Calculated properties

Task: estimate the HSE06 result for CaMg<sub>2</sub>PBi (P3m1).
Answer: theoretical lowest direct bandgap 1.244 eV

Q: What does PBE give for rock-salt TiN (Fm-3m) (remark: without LO-TO splitting)?
A: The highest phonon wavenumber at q = 0 (without LO–TO splitting) is 508 1/cm.

Q: What does PBEsol give for SrIn<sub>2</sub>As<sub>2</sub> (P6<sub>3</sub>/mmc) (-3.6% uniaxial strain along [11-20])?
A: The atomic volume is 27.4 Å³/atom.

Q: What does PBEsol give for TlInClBr (P4mm) (-1% uniaxial strain along [001])?
A: The theoretical lowest direct bandgap is 1.622 eV.

Q: What does r2SCAN give for BeCdSi<sub>2</sub>P<sub>4</sub> (I-4) (at 16 GPa)?
A: The atomic volume is 16.5 Å³/atom.

Task: estimate the MACE-MPA-0 (machine-learned potential) result for LaSO (Cmce) (+1.5% uniaxial strain along [100], other dimensions held).
Answer: strain energy E<sub>s</sub> 1.566 meV per atom and axial stress under uniaxial loading (tensile positive) 1.741 GPa

Q: What does r2SCAN give for TaNb<sub>3</sub>As<sub>2</sub>N<sub>2</sub> (Pmm2)?
A: The density of electronic states g(E) within roughly 0.2 eV on either side of the Fermi level is 0.135 states/eV per atom.

Q: What does optB88-vdW give for CsTlNb<sub>2</sub>O<sub>7</sub> (P4/mmm) (at 4 GPa)?
A: The density of electronic states g(E) within roughly 0.4 eV on either side of the Fermi level is 0.260 states/eV per atom.

Q: What does WC give for hexagonal Ni2In (P63/mmc)?
A: The density of electronic states g(E) within roughly 0.2 eV on either side of the Fermi level is 0.695 states/eV per atom.

Task: estimate the PBE0@PBE result for a 2D form of GaS.
Answer: theoretical energy band gap 3.95 eV

Q: What does PBEsol give for InGaSb<sub>2</sub> (P6<sub>3</sub>mc) (at 2 GPa)?
A: The atomic volume is 27.6 Å³/atom.

Task: estimate the PBEsol result for TiZrCN (P4/mmm) (remark: without LO-TO splitting).
Answer: highest phonon wavenumber at q = 0 (without LO–TO splitting) 614 1/cm

Q: What does GFN1-xTB (tight binding) give for Ga<sub>5</sub>As<sub>4</sub>Sb (Cm) (+1.5% uniaxial strain along [010])?
A: The atomic volume is 25.2 Å³/atom.

Q: What does PBE+D3 give for Ca4SnAs (I4mm)?
A: The atomic volume is 29.5 Å³/atom.

Task: estimate the PBEsol result for cubic perovskite SrZrO<sub>3</sub> (remark: without LO-TO splitting).
Answer: highest phonon wavenumber at q = 0 (without LO–TO splitting) 570 1/cm

Task: estimate the r2SCAN+rVV10 result for ZrTiS<sub>2</sub>Se<sub>2</sub> (P3m1) (-4.5% biaxial strain in the (0001) plane).
Answer: lowest q = 0 optical phonon frequency ν<sub>opt</sub> (minus sign if imaginary) 30.24 1/cm

Task: estimate the LDA result for TiGeSi (F222) (+1% biaxial strain in the (001) plane).
Answer: density of electronic states g(E) within roughly 0.2 eV on either side of the Fermi level 0.357 states/eV per atom

Task: estimate the PBE result for Ga<sub>5</sub>Al<sub>2</sub>P<sub>2</sub>As<sub>5</sub> (R3m) (+3% uniaxial strain along [1-100]).
Answer: theoretical lowest direct bandgap 0.421 eV

Q: What does r2SCAN give for Zr3C2 (P63/mmc)?
A: The density of electronic states g(E) within roughly 0.2 eV on either side of the Fermi level is 0.239 states/eV per atom.

Task: estimate the PET-MAD-S 1.6 (machine-learned potential) result for Na<sub>3</sub>ScF<sub>2</sub>Br<sub>4</sub> (I4/mmm).
Answer: lowest q = 0 optical phonon frequency ν<sub>opt</sub> (minus sign if imaginary) -55.52 1/cm

Task: estimate the revPBE result for FeB-type TiSi (Pnma) (+0.75% biaxial strain in the (001) plane).
Answer: density of electronic states g(E) within roughly 0.2 eV on either side of the Fermi level 0.310 states/eV per atom

Task: estimate the PBE+D3(BJ) result for In3AlO6 (R3).
Answer: atomic volume 11.9 Å³/atom

Task: estimate the LDA result for MoCoSi (F-43m).
Answer: atomic volume 13.5 Å³/atom

Task: estimate the LDA result for B2 YRh (Pm-3m) (-2.25% uniaxial strain along [001], other dimensions held).
Answer: density of electronic states g(E) within roughly 0.2 eV on either side of the Fermi level 0.501 states/eV per atom, strain energy E<sub>s</sub> 4.128 meV per atom and axial stress under uniaxial loading (tensile positive) -3.743 GPa

Task: estimate the PBE result for SnGeSi14 (P-42m).
Answer: lowest q = 0 optical phonon frequency ν<sub>opt</sub> (minus sign if imaginary) 85.68 1/cm

Task: estimate the PBE+U result for GdFeGe2O7 (Cmme).
Answer: unit-cell parameter a 7.906 angstrom, unit-cell parameter b 13.82 angstrom and c-axis lattice parameter 4.787 angstrom

Q: What does PBE give for In<sub>2</sub>Al<sub>3</sub>P<sub>5</sub> (R3m)?
A: The heat of formation is -0.46 eV/atom.

Q: What does PET-OMat-S (machine-learned potential) give for Ru<sub>5</sub>Ni<sub>3</sub> (Pmm2) (-1.2% biaxial strain in the (001) plane)?
A: The atomic volume is 12.6 Å³/atom.

Q: What does HSE06@PBE give for KHS (P2<sub>1</sub>/m)?
A: The theoretical energy band gap is 4.47 eV.

Q: What does PBE give for Sc3BN4 (I4/mmm)?
A: The elastic constant C<sub>33</sub> is 587.0 GPa, the elastic constant C<sub>44</sub> is 115.1 GPa, the Poisson's ratio from the Hill-averaged bulk and shear moduli is 0.228, the v<sub>L</sub> (polycrystal) is 9.043 km s⁻¹, the S-wave velocity of the polycrystalline material is 5.371 km s⁻¹ and the θ<sub>D</sub> from the mean sound velocity is 805.0 K.

Q: What does PBEsol give for Fe<sub>3</sub>Sn (Fm-3m) (no spin)?
A: The atomic volume is 12.4 Å³/atom.
As measured, Fe3Sn (P63/mmc) has a volume of 13.98 Å³/atom (diffraction).

Task: estimate the GFN1-xTB (tight binding) result for BN (Fmm2) (-3% uniaxial strain along [010], other dimensions held).
Answer: strain energy E<sub>s</sub> 0.324 meV per atom and axial stress under uniaxial loading (tensile positive) -0.400 GPa